Simulation summary

With DFT (LDA), we obtain for CsPbFBr₂ (P4/mmm, No. 123) (-2.25% strain applied along the [110] axis) a calculated band gap of 1.34 eV.
Calculations on Si₂CGe (P3m1, No. 156) (biaxial ε∥ = +2%, (0001) plane) with DFT (LDA) yield a calculated band gap of 0.00 eV.
Calculations on Sr₄MgCr₃O₁₀ (I4̄m2, No. 119) with DFT (PBEsol) yield a calculated band gap of 0.00 eV.
Calculations on Ge₅STe₄ (Cm, No. 8) with HSE06@PBE yield a calculated band gap of 0.76 eV.
Calculations on Ba₂TiPbO₆ (P4/mmm, No. 123) (pressurized to 10 GPa) with RPBE yield a calculated band gap of 0.39 eV.
With DFT (LDA), we obtain for Zr₃CN₂ (C2/m, No. 12) (C2/m ordering, 44% unlike pairs) a calculated band gap of 0.00 eV.
With hybrid DFT (HSE06), we obtain for Ba₂TiSnO₆ (P4/mmm, No. 123) a calculated band gap of 3.24 eV.
With GW (G₀W₀@PBE), we obtain for ZnO (F-43m) a calculated band gap of 1.70 eV. In experiments on it, the band gap is 3.27 eV (zinc blende).
With WC, we obtain for SrZrN₂ (R3̄m, No. 166) a calculated band gap of 0.17 eV.
With PW91, we obtain for HfWO5 (Pmn21) (-1% biaxial strain in the (100) plane) a calculated band gap of 0.81 eV.
Calculations on ScInAl2N4 (P-42m) (on the lattice of ScGaAl2N4) with rVV10 yield a calculated band gap of 2.65 eV.
With GW (G₀W₀@PBE), we obtain for Li₆NBr₃ (Fm3̄m, No. 225) a calculated band gap of 3.61 eV.
Calculations on Ga₃AlO₆ (Cm, No. 8) (pressurized to 5 GPa) with rVV10 yield a calculated band gap of 2.52 eV. In the lab, Al0.5Ga1.5O3 (alloy, monoclinic beta, C2/m) shows a band gap of 5.15 eV (film, XPS energy loss onset).
Calculations on Cd₂SSe (P3m1, No. 156) with rSCAN yield a calculated band gap of 1.07 eV.
With rev-vdW-DF2, we obtain for Al₂B₃N₄Sb (Cm, No. 8) (pressurized to 4.5 GPa) a calculated band gap of 0.00 eV.
With HSE06@PBE, we obtain for Pb₂HgB₂O₆ (R3̄m, No. 166) a calculated band gap of 3.06 eV.
Calculations on W2Mo2SeTe7 (Pm) with r2SCAN+rVV10 yield a calculated band gap of 0.00 eV.
Calculations on Nb₄VC₂N₃ (Cm, No. 8) (biaxial ε∥ = -1%, (001) plane) with DFT (PBEsol) yield a calculated band gap of 0.00 eV.
With PBE+D3(BJ), we obtain for GaScN₂ (P4̄m2, No. 115) a calculated band gap of 1.93 eV.
With rev-vdW-DF2, we obtain for W₂SeTe₃ (P3m1, No. 156) a calculated band gap of 0.42 eV.
With vdW-DF-cx, we obtain for MoSTe (R3m, No. 160) a calculated band gap of 0.31 eV.
With GFN1-xTB (tight binding), we obtain for W₂Mo₂SSe₇ (Pm, No. 6) a calculated band gap of 1.16 eV.
With DFT (LDA), we obtain for InGa (R3̄m, No. 166) a calculated band gap of 0.00 eV.
Calculations on SnSi₃O₈ (P3m1, No. 156) with HSE06@PBE yield a calculated band gap of 5.23 eV.
With DFT (r2SCAN), we obtain for BaCaTi₂O₆ (Pm, No. 6) (pressurized to 4 GPa) a calculated band gap of 2.43 eV.
With DFT (r2SCAN), we obtain for TaInAs (C2, No. 5) a calculated band gap of 0.00 eV.
With GW (G₀W₀@PBE), we obtain for InGaS2 (R3m) a calculated band gap of 1.87 eV.
With MS2, we obtain for LaFeO₃ (R3̄c, No. 167) (ferromagnetic) a calculated band gap of 0.00 eV.
Calculations on LiNO3 (R-3c) (+1% uniaxial strain along [11-20], other dimensions held) with PBE0@PBE yield a calculated band gap of 6.03 eV.
Calculations on InSbTe₃ (R3m, No. 160) (in the unit cell of BiSbTe₃) with PBE+D3(BJ) yield a calculated band gap of 0.00 eV.
With LAK, we obtain for MgZn₃SnO₆ (R3m, No. 160) a calculated band gap of 0.67 eV.
Calculations on NaGe3P3 (Pmc21) with HSE06@PBE yield a calculated band gap of 1.63 eV. Measurements on it find an optical gap of 2.06 eV (at an unstated temperature, by diffuse reflectance).